First-principles data

## LiBaGaP2 (space group C2/m), (100) surface, 16.2 Å film
LDA results
ionisation energy: 3.48 eV

## intermetallic Sr2NiCu (11-20) (space group No. 160), 4.2 Å thick
HSE results
theoretical band-gap energy: 0.00 eV

## Hg2Zn2SeTe3 (space group No. 6), iodine replacing selenium (I_Se) (site 1 of 2), 1 out of 4
HSE results
remark: doubtful: it includes the strain energy of another functional's geometry
ΔE_sub: 0.91 eV

## Mo2STe3 (space group No. 12), 2D form, number of layers: 1
rVV10 results
theoretical band-gap energy: 1.00 eV

## intermetallic IrCo4Al5 (space group No. 65), neutral aluminum-site vacancy (V_Al) (next to 4 Co and 4 Ir), 40-atom cell, chemical potentials of the pure elements
r²SCAN results
remark: doubtful: it includes the strain energy of another functional's geometry
formation energy E_f: 2.72 eV

## intermetallic VCr3 (001) (space group No. 63), 8.1 Å thick
LDA results
theoretical band-gap energy: 0.00 eV

## Mg2CdZnS4 (magnesium cadmium zinc sulfide) (space group No. 8), (010) face, 4.0 Å thick
HSE results
E_vac − E_CBM: 2.98 eV

## τ-Co23B6, antimony replacing cobalt (Sb_Co) (next to 3 B), 1 out of 23
r2SCAN+rVV10 results
density of states within about 0.4 eV of the Fermi energy: 0.843 states/eV per atom
spin polarization near E_F: -63.20 %
total spin magnetic moment of the cell: 33.88 μB
max. atomic spin moment m_s: 2.296 μB

## intermetallic Mg6Pt2Ag (10-10) (space group No. 164), 15.9 Å thick
r2SCAN+SOC results
remark: doubtful: it includes the strain energy of another functional's geometry
surface energy σ: 1.06 J m-2

## Sr4Ti3O10 (space group I4/mmm), Y substituting for Sr (9-fold site), 12.5% Y
r2SCAN+rVV10 results
remark: doubtful
theoretical largest gap near E_F: 2.431 eV
expt.: Sr4Ti3O10 (I4/mmm): band gap = 3.39 eV (film, 49.3 nm, in the basal plane, ellipsometry and reflectivity)

## Cd3ZnS2Te2 (space group No. 6), neutral cadmium-site vacancy (V_Cd) (site 1 of 3), 32-atom cell, chemical potentials of the pure elements
GGA-PBEsol results
formation energy E_f: 2.93 eV

## intermetallic Pt4Ag (space group No. 12)
TM results
volume per atom: 15.3 Å3/atom